The (110) surface of Ba2AgSb [Fm-3m] (11.6 Å film) was studied in PW91, where its ionization potential (IP) equals 2.83 eV. Within DFT-LDA, the (010) facet of Al<sub>4</sub>PAs<sub>2</sub>Sb [Cm] (slab thickness = 8.1 Å) is found to have an ionization potential (IP) of 5.48 eV. The (010) facet of disilicon dinitride oxide (Si<sub>2</sub>N<sub>2</sub>O) [Cmc2<sub>1</sub>] (slab thickness = 11.0 Å) was studied in DFT (PBEsol), where its ionization potential (IP) equals 6.36 eV. Within DFT-LDA, an isolated sheet of tin monoxide (SnO) [Pmn2<sub>1</sub>] (4 layers thick) is found to have an ionization potential (IP) of 5.19 eV. Experiment gives SnO (P4/nmm) an ionisation energy of 4.65 eV (film, p-type, measured in air, photoelectron spectroscopy in air). Within HSEsol, the (11-20) surface of Al2AsSb [P3m1] (8.4 Å film) is found to have an ionization potential (IP) of 5.61 eV. The (11-20) surface of InAlPSb [P3m1] (6.4 Å film) was studied in PBE+D3, where its ionization potential (IP) equals 4.80 eV. Within HSE06@PBE, an isolated sheet of Mo<sub>2</sub>WS<sub>6</sub> [Cm] (2 layers thick) (remark: doubtful) is found to have an ionization potential (IP) of 5.49 eV. The (001) facet of baddeleyite-type hafnium oxide (slab thickness = 7.8 Å) was studied in DFT (PBE) (remark: doubtful: the cells may differ in a second way, such as a distortion that only some of them made, so their differences needn't come from the stated change), where its ionization potential (IP) equals 6.96 eV. A sheet of Al2SeS was studied in DFT (PBE), where its ionization potential (IP) equals 5.98 eV. Within HSE06 hybrid DFT, the (110) facet of zinc-blende gallium antimonide [F-43m] (slab thickness = 10.8 Å) is found to have an ionization potential (IP) of 4.87 eV. Measurements on the (110) surface of GaSb (F-43m) find an ionisation energy of 4.76 eV (single crystal, (110) face, photoelectric threshold). Within r2SCAN meta-GGA, an isolated sheet of Si<sub>2</sub>Ge<sub>2</sub>H (H → Br in the outermost H layer) is found to have an ionization potential (IP) of 5.63 eV. An isolated sheet of CdI2-type magnesium iodide [P-3m1] (2 layers thick) was studied in DFT-LDA, where its ionization potential (IP) equals 6.46 eV. Within DFT (PBE), the (010) facet of Pb<sub>2</sub>SeTe [Pmc2<sub>1</sub>] (slab thickness = 15.0 Å) is found to have an ionization potential (IP) of 3.54 eV. The (10-10) facet of Al<sub>3</sub>In<sub>2</sub>ScN<sub>6</sub> [P31m] (slab thickness = 4.9 Å) was studied in DFT (PBEsol), where its ionization potential (IP) equals 5.18 eV. Within r2SCAN+rVV10, an isolated sheet of bulk Janus 3R-MoSSe (layer count 1) (remark: doubtful) is found to have an ionization potential (IP) of 5.49 eV. The (100) surface of TiO2(B) [C2/m] (17.5 Å film) was studied in vdW-DF-cx (remark: doubtful: a label or description may not fit the structure that was computed), where its ionization potential (IP) equals 5.86 eV. In the lab, TiO2 (anatase, I41/amd) shows an ionisation energy of 7.3 eV (valence band maximum relative to vacuum). Within DFT (PBEsol), the (100) facet of silica (SiO<sub>2</sub>) [Pna2<sub>1</sub>] (slab thickness = 10.2 Å) is found to have an ionization potential (IP) of 6.92 eV. In experiments on SiO2 (amorphous), the ionisation energy is 9.4 eV. Within r2SCAN+rVV10, the (11-20) facet of barium carbonate (BaCO<sub>3</sub>) [R3m] (slab thickness = 10.8 Å) is found to have an ionization potential (IP) of 5.42 eV. An isolated sheet of orthorhombic germanium monosulfide (3 layers thick) was studied in vdW-DF-cx, where its ionization potential (IP) equals 4.98 eV. Measurements on GeS (orthorhombic (GeS-type, Pnma)) find an ionisation energy of 5.7 eV (photoemission). Within r2SCAN+rVV10, the (110) facet of zinc-blende SiGe [F-43m] (slab thickness 9.8 Å, H-passivated) is found to have an ionization potential (IP) of 4.65 eV. The (110) facet of B1 magnesium oxide (slab thickness = 7.5 Å) was studied in DFT (PBE), where its ionization potential (IP) equals 4.62 eV. Measurements on MgO (Fm-3m) find an ionisation energy of 6.7 eV (MIES). The (100) surface of ZrO2 [Pca21] (10.6 Å film) was studied in DFT (PBE), where its ionization potential (IP) equals 7.08 eV. The (11-20) facet of Al<sub>2</sub>GaAs<sub>3</sub> [P3m1] (slab thickness = 6.0 Å) was studied in DFT (PBEsol), where its ionization potential (IP) equals 5.26 eV. The (010) facet of Ge<sub>2</sub>BiSbTe<sub>5</sub> [Cm] (slab thickness = 9.1 Å) was studied in r2SCAN meta-GGA, where its ionization potential (IP) equals 4.71 eV.